GaAlAs<sub>2</sub> [Pmc2<sub>1</sub>] by MS1 → computed bandgap 1.37 eV
Ca<sub>3</sub>PIBr<sub>2</sub> [P4/mmm] by HSE06 → computed bandgap 2.29 eV
Sn<sub>3</sub>C [P-3m1] by PBEsol → computed bandgap 0.00 eV
ZnSbP [P3m1] by HSE06 → computed bandgap 0.00 eV
Ta3Nb5AlGaGe2 [P1] by HSE12s → computed bandgap 0.00 eV
CaMoO<sub>4</sub> [P2<sub>1</sub>/c] by HSE06 → computed bandgap 6.20 eV; vs lab value: CaMoO4 (I41/a): band gap = 4.76 eV (single crystal, optical absorption edge)
SrCdZn<sub>2</sub>Sn [Imm2] by HSE06 → computed bandgap 0.00 eV
HfSi<sub>2</sub>C<sub>3</sub> [Pmm2] by mBJ → computed bandgap 1.01 eV